Formula; Symmetry; System; Theory; Remark; Result; expt.
PdPt4; R-3m; -; DFT (PBE); -; lowest optical-branch frequency at the BZ center (negative for an imaginary mode) 37.29 cm⁻¹; -
CrMo4Zr3N8; P3m1; -0.8% uniaxial strain along [0001]; DFT (PBEsol); doubtful; "a 2.917 Å; c 22.47 Å; crystallographic density Dx 8.239 g/cm^3; mean nearest-neighbor separation 2.167 Å; minimum first-shell coordination distance d_min of Mo 2.156 Å; maximum distance from Mo to its first-shell neighbors 2.189 Å"; -
Cd4SSeTe2; Pm; -1.5% biaxial strain in the (001) plane; PET-OMat-S (machine-learned potential); -; volume 32 A^3/atom; -
CeLaTe6; -; sheet, +0.5% biaxial strain in its plane; DFT (r2SCAN); doubtful; "density of electronic states g(E) within roughly 0.2 eV on either side of the Fermi level 0.335 states/eV per atom; spin polarization around the Fermi energy 43.71 %; maximum site-projected spin moment 0.874 Bohr magnetons"; -
Al2NCl; P3m1; at 4 GPa; DFT (LDA); doubtful; density of electronic states g(E) within roughly 0.4 eV on either side of the Fermi level 0.152 states/eV per atom; -
L10 PtCo; -; at 6 GPa; PET-OMat-S (machine-learned potential); -; volume 13 A^3/atom; PtCo (P4/mmm) at ambient pressure: volume 13.34 Å³/atom (diffraction)
chalcopyrite lithium aluminum telluride; -; -; DFT (r2SCAN); -; computed Eg^dir 2.770 eV; -
Ni4CdZnO8; F-43m; -; DFT (PBE); -; magnetic moment 0.3 Bohr magnetons per atom; -
sinoite (disilicon dinitride oxide); -; -1% uniaxial strain along [001]; DFT (PBEsol); -; volume 12 A^3/atom; unstrained Si2N2O (Cmc21): volume 11.81 Å³/atom (diffraction)
PtPb4O6; R-3c; -; SevenNet-l3i5 (machine-learned potential); -; volume 18 A^3/atom; -
Mg2SnGeO6; R3; -1% biaxial strain in the (11-20) plane; HSE06@PBE; -; computed Eg^dir 4.034 eV; -
Sc2TaVO8; I-4; -1% biaxial strain in the (001) plane; MACE-MPA-0 (machine-learned potential); -; volume 11 A^3/atom; -
zinc-blende GaBi; F-43m; -2% biaxial strain in the (110) plane; DFT (PBE); -; "crystallographic density Dx 7.062 g/cm^3; mean nearest-neighbor separation 2.763 Å; minimum first-shell coordination distance d_min of Bi 2.763 Å; maximum distance from Bi to its first-shell neighbors 2.782 Å; strain perpendicular to the (110) plane 1.541 %"; -
SnGe5Si2; P3m1; -0.5% uniaxial strain along [0001]; GFN1-xTB (tight binding); -; volume 24 A^3/atom; -
wurtzite indium phosphide; P63mc; -1% biaxial strain in the (0001) plane; GW (G0W0 from PBE); -; computed Eg^dir 1.399 eV; InP (P63mc): band gap 1.42 eV (nanostructure, 300 K, photoluminescence)
NbZrPb2O6; Fm-3m; +0.8% biaxial strain in the (001) plane; DFT (PBEsol); -; "density of electronic states g(E) within roughly 0.2 eV on either side of the Fermi level 0.378 states/eV per atom; energy difference ΔE with respect to the unstrained lattice 1.802 meV/atom; average in-plane stress (σxx + σyy)/2 (tensile > 0) 2.857 GPa"; -
GeSiS2Se2; P1; P1 order with 58% unlike pairs; DFT (LDA); -; effective mass of electrons 0.51 m_e; -
CoCuSr2O6; P4/mmm; -; LAK; -; magnetic moment 0.3 Bohr magnetons per atom; -
Ag7InO4; C2/m; +2.25% biaxial strain in the (001) plane, other dimensions held; DFT (PBEsol); -; "energy difference ΔE with respect to the unstrained lattice 7.192 meV/atom; average in-plane stress (σxx + σyy)/2 (tensile > 0) 2.988 GPa"; -
Ge8Si7C; Cm; at 6 GPa; GFN1-xTB (tight binding); -; density of electronic states g(E) within roughly 0.4 eV on either side of the Fermi level 0.096 states/eV per atom; -
AgWK2Br6; Fm-3m; -; PET-OMat-S (machine-learned potential); without LO-TO splitting; highest optical phonon frequency at Γ 197 cm⁻¹; -
WMo3O12; Pm; +1.5% biaxial strain in the (001) plane; rev-vdW-DF2; -; effective mass of electrons 1.09 m_e; -
silver bromide (AgBr); Cmcm; on the lattice of InBr; DFT (PBE); -; computed Eg^dir 1.332 eV; unstrained AgBr (phase not stated): smallest direct gap 4.44 eV (4.2 K, exciton peak plus binding energy, optical absorption)
Ru2CoNiSi8; R3m; -; PET-OMat-S (machine-learned potential); without LO-TO splitting; highest optical phonon frequency at Γ 357 cm⁻¹; -